monoclinic SZn (Cm, no. 8)
functional: DFT (LDA)
theoretical width of the largest electronic gap close to E_F: 1.783 eV
theoretical occupied-unoccupied gap: 1.783 eV
experiment: SZn (sphalerite, F-43m): band gap = 3.8 eV (p-type)

triclinic C2GaV (P1, no. 1)
functional: DFT-PBEsol
theoretical width of the largest electronic gap close to E_F: 0.328 eV
theoretical occupied-unoccupied gap: 0.328 eV

ScInN2 (Pmm2)
functional: DFT (LDA)
theoretical width of the largest electronic gap close to E_F: 1.286 eV
theoretical occupied-unoccupied gap: 1.286 eV

monoclinic O9Pb3Ti2Zr (Pm, no. 6), neutral zirconium on the lead site (Zr_{Pb}) (4-fold site), calculated in a cell of 30 atoms
functional: DFT-PBE
theoretical width of the largest electronic gap close to E_F: 2.989 eV
theoretical occupied-unoccupied gap: 0.000 eV

AsGa
functional: DFT (LDA)
theoretical width of the largest electronic gap close to E_F: 0.283 eV
theoretical occupied-unoccupied gap: 0.283 eV
experiment: band gap = 1.42 eV (zincblende, 300 K, spectroscopic ellipsometry)

tetragonal CdMg6O8Zn (P4/mmm, no. 123)
functional: PBE+D3(BJ)
theoretical width of the largest electronic gap close to E_F: 1.411 eV
theoretical occupied-unoccupied gap: 1.411 eV

HfZrS3Se (P3m1)
functional: PBE+D3(BJ)
theoretical width of the largest electronic gap close to E_F: 0.374 eV
theoretical occupied-unoccupied gap: 0.374 eV

trigonal SSeW (P-3m1, no. 164), neutral selenium-site vacancy (V_{Se}), calculated in a cell of 24 atoms
functional: PBE0@PBE
theoretical width of the largest electronic gap close to E_F: 1.479 eV
theoretical occupied-unoccupied gap: 1.479 eV
experiment: SSeW (P3m1): optical gap = 1.9 eV (film, 1 layer, 0 K, photoluminescence)